Task: estimate the Stillinger-Weber (force field) result for 4H-SZn ((0001) biaxial strain, ε = -0.75%).
Answer: lowest optical phonon at the zone centre (negative if imaginary) 56.27 cm⁻¹

Task: estimate the PBE result for CdNiS2 (space group R3m, rhombohedral).
Answer: energy of formation -0.31 eV per atom

Task: estimate the revPBE result for CoNiPt2V4 (space group Pm, monoclinic).
Answer: net moment 0.43 μB per atom

In experiments on Cd0.2Zn0.8S (alloy, F-43m), the band gap is 3.25 eV (film, 190 nm, optical absorption).
Task: estimate the HSE06@PBE result for ordered Cd0.2Zn0.8S (space group P3m1, trigonal).
Answer: calculated smallest direct gap 2.479 eV

Q: What does SevenNet-l3i5 (machine-learned potential) give for Nd2BiO2 (space group I4/mmm) (-1% biaxial strain in the (001) plane)?
A: The energy relative to the unstrained cell is 2.268 meV/atom and the mean in-plane stress, positive in tension is -1.610 GPa.

Q: What does r2SCAN give for Al4As4BiIn2P (space group P3m1, trigonal) (at 6 GPa) (remark: doubtful: the k-mesh, or the interpolation on it, may be too coarse)?
A: The lattice constant c is 20.17 Å.

Task: estimate the PET-OMAD-S+D3(BJ) (machine-learned potential) result for Ga3AlO6 (space group Cm) (at 7.5 GPa).
Answer: volume 9.7 Å³ per atom

Task: estimate the r2SCAN result for AlCu (space group P4/mmm, tetragonal) ((110) biaxial strain, ε = -2%).
Answer: density of states within about 0.2 eV of the Fermi level 0.276 states/eV per atom, mean Fermi velocity 9.216 10⁵ m/s, energy relative to the unstrained cell 9.646 meV/atom and mean in-plane stress, positive in tension -6.113 GPa